Simulation summary

At the rigid-ion Morse (force field) level, geikielite (magnesium titanate) (at 2.5 GPa) (remark: without LO-TO splitting) shows a highest optical phonon frequency at Γ of 809 1/cm. When MgTiO3 (R-3) at ambient pressure is measured, the highest zone-centre phonon is 714 cm⁻¹ (powder, 293 K, Raman spectroscopy).
At the DFT-PBE level, tetragonal intermetallic CuCo$_{7}$ (P4/mmm) shows a density of states within about 0.2 eV of the Fermi energy of 1.113 states/eV per atom, a spin polarization near E$_{F}$ of -72.70 % and a highest spin magnetic moment among all atomic sites of 1.735 μB.